Simulation summary

Task: estimate the PBE0 result for Al replacing In (site 3 of 4) in In4GaAs2Sb3 (space group Cm, No. 8) (1 in 12).
Answer: computed largest eigenvalue gap in the neighborhood of the Fermi level 0.811 eV and computed electronic gap between occupied and empty levels 0.811 eV

Q: What does PBEsol give for Sc2AlBP4 (space group Cm, No. 8)?
A: The maximum zone-centre phonon frequency ω_max of the modelled cell is 561.6 1/cm.

Task: estimate the MS2 result for the (100) surface of theta-Al2O3 (space group C2/m) (17.4 Å film).
Answer: computed bandgap energy 4.63 eV
In experiments on bulk Al2O3 (θ, C2/m), the band gap is 7.4 eV.

Q: What does rev-vdW-DF2 give for tungsten molybdenum telluride (WMoTe4) (space group Pmmn, No. 59)?
A: The E_form is -0.12 eV/atom.

Q: What does LDA give for barium strontium tantalum oxide (BaSrTa2O6) (space group P4/mmm, No. 123)?
A: The DOS near E_F (about ±0.4 eV) is 0.233 states/eV per atom.

Task: estimate the PBE+D3 result for a neutral C-on-Si antisite in SnSi2C3 (space group Imm2) (30-atom cell, from the pure elements) (remark: doubtful: it includes the strain energy of another functional's geometry).
Answer: energy of formation 3.77 eV

Q: What does PBE give for a neutral vacancy on the O sublattice (next to 1 Cd, 1 Fe and 4 Mg) in magnesium cadmium iron oxide (Mg6CdFeO8) (space group P4/mmm, No. 123) (32-atom cell, from the pure elements)?
A: The energy of formation is 4.48 eV.

Q: What does HSE06@PBE give for the (100) facet of tin hafnium oxide (SnHfO4) (space group Cmmm, No. 65) (10.2 Å film)?
A: The computed minimum direct band gap is 2.933 eV.

Q: What does r2SCAN give for Zn replacing In in a sheet of indium gallium selenide (InGaSe2) (1 in 8)?
A: The ΔE_sub is 0.83 eV.

Q: What does PBEsol give for the (010) facet of Hf-Zn-Sn compound Hf4ZnSn (space group C2/m, No. 12) (5.4 Å film)?
A: The DOS near E_F (about ±0.2 eV) is 1.035 states/eV per atom.

Task: estimate the PBE result for the (001) facet of titanium telluride (TiTe2) (space group Fd-3m, No. 227) (10.8 Å film) (remark: doubtful).
Answer: DOS near E_F (about ±0.2 eV) 0.303 states/eV per atom

Task: estimate the BLYP result for the (11-20) facet of Al2NP (space group P3m1, No. 156) (10.5 Å film).
Answer: specific surface energy 0.12 J/m^2

Task: estimate the r²SCAN+rVV10 result for HfZrSiN4 (space group I212121).
Answer: computed bandgap energy 1.82 eV

Task: estimate the r²SCAN+rVV10 result for indium gallium antimonide (InGa2Sb3) (space group I-4m2, No. 119) (remark: doubtful: the gap is so narrow that the bands may be crossed or inverted).
Answer: computed minimum direct band gap 0.103 eV

Task: estimate the r2SCAN result for CuAl2-type CrSb2.
Answer: magnetization M 0.78 μB/atom
As measured, CrSb2 (I4/mcm) has a saturation moment per atom of 0.4 μB (saturation moment).

Q: What does PBE give for neutral Zr on the Ta site in zirconium tantalum carbide (ZrTaC2) (space group R-3m, No. 166) (28-atom cell)?
A: The DOS near E_F (about ±0.4 eV) is 0.262 states/eV per atom.

Task: estimate the PBEsol result for Cr substituting for Mn in MnNiGa (space group P63/mmc) (1 in 12).
Answer: ΔE_sub 0.53 eV

Q: What does r2SCAN give for a sheet of sodium rhenium iodide (Na2ReI6) (remark: doubtful: it includes the strain energy of another functional's geometry)?
A: The E_form is -0.83 eV/atom.

Task: estimate the PBEsol result for the (100) facet of Ru-Co compound RuCo6 (space group C2/m, No. 12) (3.9 Å film).
Answer: DOS near E_F (about ±0.2 eV) 1.665 states/eV per atom, spin polarization ratio near the Fermi energy -42.07 % and largest on-site spin moment 1.768 μB

Q: What does PBE give for Cd2SeTe (space group R3m, No. 160)?
A: The V/N is 32.9 Å^3/atom.

Q: What does PBEsol+D3(BJ) give for a sheet of LaI2 (space group I4/mmm) (1 layer)?
A: The computed bandgap energy is 0.00 eV.
In experiments on bulk LaI2 (I4/mmm), the band gap is 0 eV (metallic, no gap).

Q: What does PBE give for the (001) surface of MgTe (space group Fm-3m) (11.9 Å film)?
A: The valence band maximum below the vacuum level is 5.05 eV.

Q: What does PBE give for the (110) facet of B2 CoAl (space group Pm-3m, No. 221) (6.0 Å film)?
A: The workfunction is 4.97 eV.

Task: estimate the HSE06@PBE result for a sheet of 4H-SnS2 (1 layer).
Answer: computed minimum direct band gap 2.667 eV
When bulk SnS2 (CdI2 type (C6), P-3m1) is measured, the smallest direct gap is 2.88 eV (direct transition, optical absorption).

Q: What does HSE06 give for Suzuki-type Na6MnCl8?
A: The computed largest eigenvalue gap in the neighborhood of the Fermi level is 5.227 eV, the computed electronic gap between occupied and empty levels is 5.227 eV and the largest on-site spin moment is 4.487 μB.

Task: estimate the PBEsol result for the (101) surface of Ta2Co (space group I4/mcm) (5.7 Å film).
Answer: mean NN distance 2.492 Å, distance between the top and bottom atomic planes of the slab 4.173 Å and minimum interatomic distance 2.433 Å

Q: What does PBE give for HfW2GeO8 (space group Immm)?
A: The DOS near E_F (about ±0.4 eV) is 0.300 states/eV per atom.

Task: estimate the LDA result for Al4AsPSb2 (space group P-42m, No. 111) (remark: doubtful: it includes the strain energy of another functional's geometry).
Answer: Al2AsSb–Al2PSb mixing energy (P-4m2 endmembers as reference) 0.942 meV per atom

Task: estimate the MACE-MPA-0 (machine-learned potential) result for the (11-20) facet of GeSi3 (space group P3m1, No. 156) (15.6 Å film, hydrogen-capped).
Answer: surface energy referenced to the bulk and molecular H2 0.081 J/m^2

Q: What does PBEsol give for a sheet of Cr2SeTe (space group P4mm, No. 99) (1 layer) (remark: doubtful: it includes the strain energy of another functional's geometry)?
A: The E_form is -0.02 eV/atom.

Task: estimate the RPBE result for the (100) facet of Ga2AlSbAs2 (space group Imm2, No. 44) (4.1 Å film).
Answer: valence band maximum below the vacuum level 4.73 eV

Task: estimate the HSE06@PBE result for Ge5Si (space group Imm2, No. 44).
Answer: computed bandgap energy 0.89 eV